Computed values

Calculations on the point defect v_Pd× (site 4 of 4) in Pd9VTi2 (P4/mmm) (48-atom simulation cell, with respect to the elemental phases) with PBEsol yield a formation enthalpy of 2.28 eV.

With PBEsol, we obtain for the point defect V_Si× (9-fold site) in ReTaSi (P31m) (27-atom simulation cell, with respect to the elemental phases) a formation enthalpy of 1.79 eV.

Calculations on a sheet of In2ZnSe4 (P3m1) (1-layer) with r2SCAN+D3(BJ) yield a mean NN distance of 2.542 angstrom, a thickness between the outermost atoms of 9.977 angstrom and a lattice parameter a of 4.039 angstrom.

Calculations on HgSr2Ge (Fm-3m) with r²SCAN yield a lattice parameter a of 7.804 angstrom.

With DD-PBE0, we obtain for Sn2OF2 (C2/m) a computed largest Eg near the Fermi energy of 3.624 eV and a computed energy of the lowest unoccupied state relative to the highest occupied state of 3.624 eV.

Calculations on the CuW4Ta5(110) surface (P4/mmm) (9.1 Å thin film) with EAM (force field) yield a specific surface energy of 2.18 J m-2.

Calculations on PdSrF6 (R-3m) with rVV10 yield a computed largest Eg near the Fermi energy of 2.004 eV and a computed energy of the lowest unoccupied state relative to the highest occupied state of 2.004 eV.

With LDA, we obtain for the (110) surface of NbAuAl (I4mm) (8.4 Å film) a work function φ of 4.53 eV.

With r²SCAN, we obtain for the point defect Te_Ag× (site 1 of 3) in BiAg5Te6 (C2/m) (36-atom supercell) an average outward breathing displacement of the defect's nearest neighbours of 0.057 angstrom and a maximum displacement of a host atom from its unrelaxed position of 0.279 angstrom.

With WC, we obtain for a (001) film of Sr2SbBr (thickness ≈ 10 Å, indexed as {100} in the underlying cubic cell, As substituted for the outermost Sb) an EA of 2.47 eV.

With optB86b-vdW, we obtain for the point defect Ag_Ni in NiCo2W (P4/mmm) (site fraction 1/8) (remark: doubtful: the average over energy may be far from the value at the Fermi level itself, and can even change the other way) an electronic density of states near the Fermi level (within about 0.4 eV) of 0.930 states/eV per atom.

Calculations on the ZnNiRhTa(100) surface (I-4m2) (7.7 Å thin film) with HSE06 yield a work function φ of 4.59 eV.

Calculations on Fe (Fm-3m) with MACE-MPA-0 (machine-learned potential) yield an average volume per atom of 10.3 Å3/atom. In the lab, it shows a volume of 11.58 Å³/atom (diffraction).

With SOGGA, we obtain for the WBaO4(001) surface (P21/m) (14.6 Å thin film) (remark: doubtful: the result may owe much to the strain of another method's geometry) an E_vac − E_VBM of 5.79 eV.

With MS1, we obtain for a sheet of GeGaSbSe (P3m1) (1-layer) a computed smallest valence-to-conduction band gap at the same k-point of 0.879 eV.

Calculations on the point defect Mg_Ti in CuMoTiZr (F-43m) (site fraction 1/8) with BEEF-vdW (remark: doubtful: it includes the strain energy of another functional's geometry) yield a substitutional energy of 0.86 eV.

With HSE06, we obtain for UBaSi2O8 (Cmcm) (remark: doubtful: it includes the strain energy of another functional's geometry) a heat of formation of -3.22 eV atom⁻¹.

Calculations on AlCoRh2 (Fm-3m) with PBEsol yield an electronic density of states near the Fermi level (within about 0.2 eV) of 1.202 states/eV per atom, a Fermi-surface average of vF of 1.552 10⁵ m/s, a spin polarization around the Fermi energy of -83.44 %, a Voigt–Reuss–Hill shear modulus of 80.85 GPa, a Young's modulus (Voigt–Reuss–Hill average) of 216.6 GPa and an elastic stiffness coefficient c11 of 284.7 GPa.

Calculations on the MoNb3Ta(100) surface (P-1) (10.3 Å thin film) with optB88-vdW yield an electronic density of states near the Fermi level (within about 0.2 eV) of 1.065 states/eV per atom.

Calculations on the point defect Li_Ag (site 13 of 17) in Cu3Ag17 (P1) (site fraction 1/34) with HSE06 (remark: doubtful) yield an electronic density of states near the Fermi level (within about 0.4 eV) of 0.216 states/eV per atom.

Calculations on the (11-20) surface of HfV3In2C2 (P3m1) (6.1 Å film) with r²SCAN yield an electronic density of states near the Fermi level (within about 0.2 eV) of 0.610 states/eV per atom.

Calculations on GaFe4W2V (Pmmm) with PBEsol yield a mixing energy relative to V3Fe4Ga and W3Fe4Ga in the Pmmm structure of 23.82 meV per atom, an isotropic Poisson ratio (VRH) of 0.363, a polycrystalline longitudinal sound velocity of 5.409 km s⁻¹, a speed of sound (shear waves, polycrystal) of 2.507 km s⁻¹ and a Debye characteristic temperature from elastic data of 363.9 K.

With vdW-DF3-opt1, we obtain for the point defect Bi_Ag (3-fold site) in Pb2Ag5O6 (P-31m) (site fraction 1/10) (remark: doubtful: it includes the strain energy of another functional's geometry) a substitutional energy of -0.38 eV.

With HSE06, we obtain for the point defect V_Mg× in ordered Mg0.5Zn0.5O (I-42d) (+0.75% biaxial strain in the (001) plane, 32-atom supercell) a computed largest Eg near the Fermi energy of 1.826 eV, a computed energy of the lowest unoccupied state relative to the highest occupied state of 1.208 eV, a net spin magnetisation per cell of 2 Bohr magnetons and a highest spin moment of any atom of 0.417 Bohr magnetons. In experiments on Mg0.5Zn0.5O (alloy), the band gap is 4.5 eV (film, metastable solid solution).

Calculations on ordered In0.5Ga0.5F3 (R-3) with PBEsol yield a minimum optical phonon frequency ω_min at the Γ point (imaginary modes negative) of 119.8 cm^-1.

With PBEsol, we obtain for a (100) film of LaIrSn3 (about 10 Å thick (on the ordered crystal's own axes), with Ge for the outermost Sn) a work function φ of 4.02 eV.

Calculations on the BiAgBa(100) surface (P4/nmm) (12.4 Å thin film) with r2SCAN+D3(BJ)-ATM (remark: doubtful: the gap is so narrow that the bands may be crossed or inverted) yield a computed smallest valence-to-conduction band gap at the same k-point of 0.080 eV.

Calculations on valentinite (Sb2O3) with r²SCAN yield a lattice parameter a of 4.998 angstrom, a b of 12.41 angstrom, a lattice parameter c of 5.411 angstrom, a mass density of 5.770 g cm⁻³, a mean NN distance of 2.004 angstrom and a minimum nearest-neighbour distance of 1.996 angstrom. As measured, it has a = 4.891, b = 12.43, c = 5.406 Å (beta, orthorhombic valentinite, 20 K, powder neutron diffraction, on the paper's own axes) and a density of 5.7 g/cm³ (valentinite).

Calculations on the point defect I_Te (next to 2 Hg and 2 Mg) in HgCd2Mg2Te5 (Cm) (site fraction 1/15) with LDA (remark: doubtful: it includes the strain energy of another functional's geometry) yield a substitutional energy of 0.30 eV.

With r2SCAN+rVV10, we obtain for RaAs2O6 (P-31m) a heat of formation of -1.94 eV atom⁻¹.

Calculations on the Zn2RuHf3(110) surface (P4/mmm) (4.6 Å thin film) with HSE06 (remark: doubtful: it includes the strain energy of another functional's geometry) yield a specific surface energy of 1.97 J m-2.

Calculations on the (110) surface of V2NiCu (P4/mmm) (5.3 Å film) with r²SCAN yield a mean NN distance of 2.445 angstrom, an extent of the slab's atomic coordinates along the surface normal of 3.442 angstrom and a minimum nearest-neighbour distance of 2.428 angstrom.